With PBEsol, we obtain for orthorhombic Ge2 N2 O1 [Cmc21] a volume of 13.9 Å³/atom. Measurements on it find a volume of 13.68 Å³/atom (diffraction). Calculations on CoPd2Si6 [Immm] with PBE yield an electronic density of states at the Fermi level N(EF) of 0.187 states/eV per atom. Calculations on HfZrS2Se2 [P3m1] with PBE+D3(BJ) yield a volume of 22.9 Å³/atom. With r²SCAN, we obtain for a nanosheet of ordered Mg0.5Cd0.5Cl2 a VBM depth below vacuum of 8.27 eV.